Calculated properties

## monoclinic BaGa4Se7 (BGSe) [Pc]
r2SCAN0 results
atomic volume: 26.7 Å^3/atom
measured: volume 26.01 Å³/atom (93 K, diffraction)

## B1 sodium bromide
PBE0 results
elastic constant C33: 41.4 GPa
elastic constant C44: 10.2 GPa
elastic constant C66: 10.2 GPa
measured: C44 10.7 GPa (4.2 K)

## rocksalt cobaltous oxide
HSEsol results
Co spin moment: 2.58 Bohr magnetons
measured: ordered moment 3.8 μB (NaCl type, for Co, extrapolated to 0 K)

## calcite-type vanadium(III) borate
HSE06+D3 results
theoretical minimum direct band gap: 2.87 eV

## A15 niobium-three-tin [Pm-3n]
DFT (PBEsol) results
total magnetic moment per atom: 0.00 μ_B/atom

## trigonal Ba3NiTa2O9 (barium nickel tantalate) [P-3m1]
DFT (PBE) results
Ni spin moment: 1.60 Bohr magnetons

## rutile titanium(IV) oxide
revPBE results
remark: of the electrons alone, at long wavelengths
real part of the refractive index: 2.80
birefringence δ: 0.297
measured: refractive index 2.616 (rutile, at 589 nm, lower of two principal indices), size of the birefringence 0.287 (rutile, at 589 nm)

## PbFCl-type lanthanum oxide chloride
revPBE+D3 results
theoretical energy gap: 4.07 eV

## InPS4 [I-4]
optB88-vdW results
atomic volume: 24.6 Å^3/atom
measured: volume 23.87 Å³/atom (diffraction)

## orthorhombic palladium disulfide [Pbca]
BLYP results
remark: it relaxed far from the starting structure
theoretical energy gap: 1.01 eV
measured: band gap 0.8 eV (powder, upper end of quoted experimental range 0.7-0.8 eV)

## D024 HfPd3
RPBE results
atomic volume: 16.6 Å^3/atom
measured: volume 15.57 Å³/atom (diffraction)

## cotunnite-type barium diiodide
HSE06 hybrid DFT results
theoretical minimum direct band gap: 4.44 eV

## defect chalcopyrite mercury gallium sulfide, on the r2SCAN structure
PBE0 results
theoretical minimum direct band gap: 3.32 eV
measured: smallest direct gap 2.84 eV (thiogallate, 300 K, optical)

## tetragonal tungsten silicide
vdW-DF2 results
atomic volume: 14.5 Å^3/atom
measured: volume 13.48 Å³/atom (diffraction)

## monoclinic Nb3Se5Cl7 [P2_1/m], on the r2SCAN+rVV10 structure
HSE06 hybrid DFT results
theoretical energy gap: 1.99 eV
measured: band gap 1.49 eV (monoclinic, 300 K)

## Y-124 (Y-124)
HSE06 hybrid DFT results
total magnetic moment per atom: 0.07 μ_B/atom

## monoclinic potassium chlorate(V)
rev-vdW-DF2 results
lattice constant a: 4.653 angstrom
lattice constant b: 5.585 angstrom
lattice constant c: 6.946 angstrom
angle between the a and c axes: 108.51 deg
measured: a = 4.657, b = 5.591, c = 7.099 Å (single crystal, single-crystal X-ray diffraction, on the paper's own axes)

## rhombohedral MnPSe3 (manganese selenophosphate) [R-3], on the r2SCAN+rVV10 structure
G0W0@HSE06 results
theoretical energy gap: 3.00 eV
measured: band gap 2.27 eV (rhombohedral van der Waals layered, optical absorption)

## CoPS3 [C2/m]
vdW-DF-cx results
lattice constant a: 5.781 angstrom
lattice constant b: 9.958 angstrom
lattice constant c: 6.209 angstrom
angle between the a and c axes: 107.53 deg
measured: a = 5.901 Å (on the paper's own axes)

## γ-tungstia
DFT (PBE) results
formation energy from the elements: -2.17 eV atom⁻¹
measured: formation enthalpy -201.4 kcal/mol

## L12 ThRh3
optB86b-vdW results
formation energy from the elements: -0.70 eV atom⁻¹
measured: formation enthalpy -321.7 kJ/mol, or -0.8335 eV/atom (cubic, 298 K)

## YbAgGe [P-62m]
r2SCAN+D4 results
atomic volume: 20.4 Å^3/atom
measured: volume 19.81 Å³/atom (diffraction)

## KSi2P3 [C2/c]
MS2 results
formation energy from the elements: -0.41 eV atom⁻¹

## potassium red bronze (KMo3O9), on the r2SCAN+U structure
B3LYP results
theoretical minimum direct band gap: 1.37 eV

## TiRh3 [Pm-3m]
B3LYP results
Debye temperature θD: 492 K
measured: Debye temperature 526 K (calorimetric)

## calcite-type FeBO3 [R-3c]
r2SCAN+U, with HSE06's ε∞ results
top Γ-point phonon frequency ν_max with the long-range dipole-dipole (LO-TO) correction: 1358 cm-1

## ZnO (zinc monoxide), on the r2SCAN structure
DFT (PBEsol) results
remark: on the structure from r²SCAN, of the electrons alone, at long wavelengths
real part of the refractive index: 2.31
birefringence δ: 0.00797
measured: refractive index 2.01 (approximate), size of the birefringence 0.016 (zincite, at 589 nm, natural crystal, 99.63% ZnO)

## fcc calcium metal [Fm-3m]
revPBE results
bulk elastic modulus: 16 GPa
measured: bulk modulus 18.4 GPa (fcc)

## bertrandite Be4Si2O7(OH)2
AM05 results
G (polycrystalline average): 72.4 GPa
aggregate Young's modulus: 159 GPa
ν_iso: 0.0987
elastic constant C11: 214 GPa
elastic constant C12: 6.1 GPa
elastic constant C13: 21.9 GPa

## vanadium aluminium carbide MAX phase
revPBE+D3 results
remark: the same as without the splitting, since it is a metal in revPBE+D3
top Γ-point phonon frequency ν_max with the long-range dipole-dipole (LO-TO) correction: 734 cm-1

## graphite (C) [P63/mmc]
BLYP results
remark: it relaxed far from the starting structure
atomic volume: 19.5 Å^3/atom
measured: volume 8.82 Å³/atom (diffraction)

## α-BIBO
vdW-DF3-opt2, Reuss's bound, as under hydrostatic pressure results
bulk elastic modulus: 20 GPa
measured: bulk modulus 38 GPa (high-pressure powder XRD)